Calculated properties

| Formula | Space group | Functional | Volume [Å³/atom] | experimental value |
|---|---|---|---|---|
| Nb₅TaN₆ | P6̄ | OFR2 | 11.4 | - |
| Y2CSe | P63/mmc | PET-OMAD-S (machine-learned potential) | 19.6 | - |
| Ba₃OS₂ | P3̄m1 | r²SCAN+D3(BJ) | 28.3 | - |
| BaAs₂ | C2/c | PBEsol | 27.5 | BaAs2 (Pc): volume 28.99 Å³/atom (diffraction) |